Calculated properties

HfPtSe6Sn (P3m1, #156), +2% [1-100] uniaxial strain by r2SCAN meta-GGA (remark: doubtful: the gap is so narrow that the bands may be crossed or inverted) -> calculated minimum vertical band gap 0.958 eV
Al4GaInN6 (P3m1, #156), (0001)-plane biaxial strain: -0.75% by HSE06@PBE -> calculated minimum vertical band gap 2.559 eV
theta-Al2O3, -2.4% [001] uniaxial strain by DFT (PBEsol) -> calculated minimum vertical band gap 4.817 eV [experimental value: unstrained Al2O3 (sapphire, R-3c): band gap = 8.86 eV (perpendicular orientation)]
B1 AlN by GW (G₀W₀@LDA) -> calculated minimum vertical band gap 7.302 eV [experimental value: AlN (F-43m): smallest direct gap = 5.93 eV (film, spectroscopic ellipsometry)]
tetradymite-type Sb2SeTe2, +3.6% [0001] uniaxial strain by r²SCAN+D3(BJ) -> calculated minimum vertical band gap 0.368 eV [experimental value: unstrained Sb2SeTe2 (R-3m): band gap = 0.34 eV (296 K, optical transmission)]
open-framework Si (Si24) by HSE06 hybrid DFT -> calculated minimum vertical band gap 1.163 eV [experimental value: smallest direct gap = 1.51 eV (single crystal, optical absorption)]
wurtzite GaAs (P63mc) by r2SCAN meta-GGA -> calculated minimum vertical band gap 0.964 eV [experimental value: GaAs (sphalerite, F-43m): band gap = 1.43 eV (at Γ)]
Al2CS (P3m1, #156), (11-20)-plane biaxial strain: -2.4% by DFT (PBEsol) -> calculated minimum vertical band gap 2.283 eV
Sn2GeSiO8 (Pm) by GW (G₀W₀@PBE) -> calculated minimum vertical band gap 2.820 eV
ordered Sn0.5Si0.5O2 (Cmmm, #65), under +1.5% shear between [010] and [100] by PBE0@PBE -> calculated minimum vertical band gap 4.754 eV
ordered GaAs0.75P0.25 (Cm, #8), (001)-plane biaxial strain: -2% by HSE06@PBE -> calculated minimum vertical band gap 1.481 eV [experimental value: GaAs0.75P0.25 (alloy, F-43m): band gap = 1.72 eV (film, photoluminescence)]
BiSb3Se3Te3 (R3m, #160) by rev-vdW-DF2 -> calculated minimum vertical band gap 0.273 eV
PbFCl-type ClFSr, +1.5% [100] uniaxial strain by PBE0@PBE -> calculated minimum vertical band gap 8.122 eV
cubic O3SrTi (Pm-3m, #221), +0.5% [111] uniaxial strain by GW (G₀W₀@PBE) -> calculated minimum vertical band gap 3.722 eV [experimental value: unstrained O3SrTi (cubic perovskite, Pm-3m): smallest direct gap = 3.75 eV (Γ-Γ)]
Cu7InO4 (C2/m, #12) by DFT-LDA -> calculated minimum vertical band gap 0.685 eV
N3Sc2Y (P-3m1, #164) by RPBE (remark: doubtful: the gap is so narrow that the bands may be crossed or inverted) -> calculated minimum vertical band gap 0.750 eV